We ran HSE06 on HfAl2 (#191) and found that its mean atomic volume is 17.5 Å³/atom.

When Cd2HgSeS2 (#44) is calculated with PBEsol+D3(BJ), the mean atomic volume is 25.6 Å³/atom.

We ran PBEsol on Y3InS6 (#146) and found that its mean atomic volume is 24.0 Å³/atom.

We ran SevenNet-l3i5 (machine-learned potential) on Ba2Sc2P2O (#139) and found that its mean atomic volume is 27.2 Å³/atom.

When Co2FeGa (#123) is calculated with PET-OMat-S (machine-learned potential), the mean atomic volume is 11.8 Å³/atom. When Co2FeGa (Fm-3m) is measured, the volume is 11.80 Å³/atom (diffraction).

We ran r2SCAN on Y2NBi (#129) (-2% (110) biaxial strain) and found that its mean atomic volume is 22.6 Å³/atom.

We ran LDA on GaAlNSb (#9) and found that its mean atomic volume is 17.4 Å³/atom.

We ran r2SCAN on RbAu2PTe4 (#23) and found that its mean atomic volume is 35.7 Å³/atom.

We ran PBEsol0 on BaSr4N2O2 (#12) and found that its mean atomic volume is 20.9 Å³/atom.

We ran HSEsol on Zr2Ir3Cd2 (#166) (uniaxial strain ε = +1.2% along [1-100]) and found that its mean atomic volume is 18.4 Å³/atom.

When MgCdSeTe (#160) (at 1 GPa) is calculated with r2SCAN, the mean atomic volume is 30.1 Å³/atom.

We ran rVV10 on HfReS2Te2 (#156) and found that its mean atomic volume is 24.4 Å³/atom.

When V4FeMo3 (Fmmm) is calculated with r2SCAN, the mean atomic volume is 13.7 Å³/atom.

When Ga2NP (R3m) (-2% uniaxial strain along [1-100]) is calculated with PET-MAD-S 1.6 (machine-learned potential), the mean atomic volume is 15.5 Å³/atom.

When L12 TiPd3 is calculated with PET-OMat-S (machine-learned potential), the mean atomic volume is 15.1 Å³/atom. Experiment gives it a volume of 13.94 Å³/atom (diffraction).

We ran PBEsol on ZrFe2Si2 (#139) and found that its mean atomic volume is 13.4 Å³/atom.

We ran r2SCAN on CuAl2Se3I (#8) (at 8 GPa) and found that its mean atomic volume is 22.2 Å³/atom.

When Sc2HfS4 (#65) is calculated with SG4, the mean atomic volume is 18.8 Å³/atom.

When MoTa2V3C3 (#156) is calculated with HSE06, the mean atomic volume is 11.9 Å³/atom.

When TaTiRu6 (#123) is calculated with PET-OMAD-S (machine-learned potential), the mean atomic volume is 14.0 Å³/atom.

We ran PET-OMat-S (machine-learned potential) on CuAgHgSnSe2Te2 (C2) and found that its mean atomic volume is 30.1 Å³/atom.

When La4YLiS8 (#82) is calculated with MACE-MPA-0 (machine-learned potential), the mean atomic volume is 22.9 Å³/atom.

When Rb2NaInF6 (I4/m) (+2.4% biaxial strain in the (110) plane) is calculated with PET-MAD-S 1.6 (machine-learned potential), the mean atomic volume is 16.8 Å³/atom.

When SrCa3TeS3 (#38) is calculated with PET-MAD-S 1.6 (machine-learned potential), the mean atomic volume is 26.6 Å³/atom.

We ran vdW-DF-cx on KYSTe (#160) and found that its mean atomic volume is 29.6 Å³/atom.

We ran PET-MAD-S 1.6 (machine-learned potential) on Cd3Zn2STe4 (#8) (-3.6% (010) biaxial strain) and found that its mean atomic volume is 29.1 Å³/atom.

When CdBeSSe (#156) is calculated with r²SCAN+D3(BJ), the mean atomic volume is 20.8 Å³/atom.

We ran PET-MAD-S 1.6 (machine-learned potential) on In4Al2As3Sb3 (#156) and found that its mean atomic volume is 29.6 Å³/atom.

When SrLaAu4 (#65) is calculated with PBEsol, the mean atomic volume is 24.1 Å³/atom.

We ran PBEsol on InGa2AlAs4 (#121) and found that its mean atomic volume is 24.0 Å³/atom.

When Mg4P6N12S (#217) is calculated with MS1, the mean atomic volume is 12.4 Å³/atom. As measured, it has a volume of 12.37 Å³/atom (diffraction).

We ran LDA on YSc2Pd3 (#123) and found that its mean atomic volume is 17.9 Å³/atom.